DFT (PBEsol) predicts that Be2Pd2Rh (I4/mmm) has a logarithmic mean energy of the phonons that couple of 19.6 meV and a product of λ and the phonons' mean square energy of 236 meV².
r2SCAN+U gives Ba4Cr2WMoO12 (R-3m) a largest atomic moment of 2.34 μB, a magnetisation of 0.00 T and a lead of parallel spins over the best other order of -109 meV per magnetic atom.
r2SCAN+rVV10 predicts that AuCsS3 (P2_1/c) has a shear modulus of 7 GPa and a Young's modulus of 18 GPa.
r2SCAN+U predicts that FeAsO4 (Cc) has a density of 2.98 g/cm³ and an energy above competing phases of 47 meV/atom. Experimentally, FeAsO4 (monoclinic, P21/c) has a density of 4.32 g/cm³ (single crystal, specific gravity).
DFT (r2SCAN) gives rutile-type vanadium(II) fluoride a density of 3.98 g/cm³ and a cohesive energy of 5.19 eV/atom. Experiment gives it a density of 3960 kg/m³ (tetragonal).
DFT (r2SCAN) predicts that O3PbRb2 (Cmc2_1) has a volume of 20 Å³ per atom. When O3PbRb2 (Cmc21) is measured, the volume is 20.34 Å³/atom (diffraction).
DFT (r2SCAN) predicts that NNaSn (P6_3mc) has a formation energy of -0.2 eV per atom.
r2SCAN+D4 predicts that CCl2NP (P2_1) has a formation energy of -0.1 eV per atom.